Simulation summary

According to optB88-vdW, TaWSSe<sub>3</sub> (P3m1, no. 156) has an electronic density of states near the Fermi level (within about 0.2 eV) of 0.438 states/eV per atom.
According to GGA-PBE, AgCuAl2 (P4mm) (-1.5% uniaxial strain along [100]) has an electronic density of states near the Fermi level (within about 0.2 eV) of 0.367 states/eV per atom.
According to GGA-PBE, WTi<sub>3</sub>CN<sub>3</sub> (P3m1, no. 156) (+1.5% strain along the [11-20] axis, no transverse cell relaxation) has an electronic density of states near the Fermi level (within about 0.2 eV) of 0.684 states/eV per atom, an E(ε) − E(0) of 3.437 meV/atom and a uniaxial stress (tension positive) of 7.157 GPa.
According to WC, NiCuAl (Imm2) has an electronic density of states near the Fermi level (within about 0.2 eV) of 0.477 states/eV per atom and an average band velocity magnitude at E<sub>F</sub> of 6.156 10⁵ m/s.
As measured, unstrained LaMnSi2 (Cmcm) has an ordered moment of 2.07 μB (for Mn, 2 K, neutron powder diffraction). According to GGA-PBE, LaMnSi<sub>2</sub> (Cmcm, no. 63) (biaxially strained by +2.4% in the (100) plane) has an electronic density of states near the Fermi level (within about 0.2 eV) of 0.408 states/eV per atom, a spin polarization around the Fermi energy of -12.39 %, a largest single-site spin moment (m<sub>max</sub>) of 2.016 μ_B, an E(ε) − E(0) of 11.32 meV/atom and an average in-plane stress (tensile positive) of 3.936 GPa.
According to DFT-LDA, Ti<sub>2</sub>W<sub>3</sub>Cu (C2, no. 5) has an electronic density of states near the Fermi level (within about 0.2 eV) of 1.024 states/eV per atom.
At the GGA-PBEsol level, InTaSe<sub>4</sub> (Cmmm, no. 65) shows an electronic density of states near the Fermi level (within about 0.2 eV) of 0.214 states/eV per atom.
At the GGA-PBEsol level, Cr<sub>3</sub>Fe<sub>3</sub>Ge<sub>2</sub> (Amm2, no. 38) (sheared by +3% between the [100] and [010] axes) shows an electronic density of states near the Fermi level (within about 0.2 eV) of 0.928 states/eV per atom, a spin polarization around the Fermi energy of 0.62 %, a largest single-site spin moment (m<sub>max</sub>) of 1.941 μ_B, an E(ε) − E(0) of 2.030 meV/atom and a shear stress τ of 1.810 GPa.
According to PBE+D3(BJ), BiTe (R-3m, no. 166) has an electronic density of states near the Fermi level (within about 0.2 eV) of 0.604 states/eV per atom, an average band velocity magnitude at E<sub>F</sub> of 11.91 10⁵ m/s and an E − E(P-3m1) of 101.0 meV/atom.
According to r²SCAN, TiRe7 (P2/m) has an electronic density of states near the Fermi level (within about 0.2 eV) of 0.822 states/eV per atom.
According to r²SCAN, TaW<sub>2</sub>MoN<sub>4</sub> (P3m1, no. 156) (biaxially strained by +2.4% in the (0001) plane) has an electronic density of states near the Fermi level (within about 0.2 eV) of 0.690 states/eV per atom.
According to r²SCAN, Ca<sub>2</sub>AgAuP<sub>2</sub> (P-6m2, no. 187) (lattice parameters set to Sr<sub>2</sub>AgAuP<sub>2</sub> values) (remark: doubtful) has an electronic density of states near the Fermi level (within about 0.2 eV) of 0.030 states/eV per atom.
Experimentally, NaFeAs (P4/nmm) has an ordered moment of 0.17 μB (for Fe). According to r²SCAN, NaFeAs (P4/nmm, no. 129) has an electronic density of states near the Fermi level (within about 0.2 eV) of 0.734 states/eV per atom and a largest single-site spin moment (m<sub>max</sub>) of 2.650 μ_B.
At the GGA-PBE level, SrCo<sub>2</sub>ZrO<sub>6</sub> (P4/mmm, no. 123) (under 3 GPa pressure) (remark: doubtful) shows an electronic density of states near the Fermi level (within about 0.2 eV) of 0.346 states/eV per atom.
At the LAK level, rock-salt ScAs (Fm-3m) shows an electronic density of states near the Fermi level (within about 0.2 eV) of 0.096 states/eV per atom.
At the GGA-PBEsol level, Ni2In3 (P-3m1) shows an electronic density of states near the Fermi level (within about 0.2 eV) of 0.337 states/eV per atom.